DFT results

* M-type YTaO4, C substitutional on O (C_O) (3-fold site), with 12.5% carbon: LDA (remark: doubtful) computed widest gap near the Fermi level 1.298 eV [measured: undoped YTaO4 (C2/c): optical gap 5.0 eV (single crystal, absorption edge from Tauc plots of polarized transmittance)]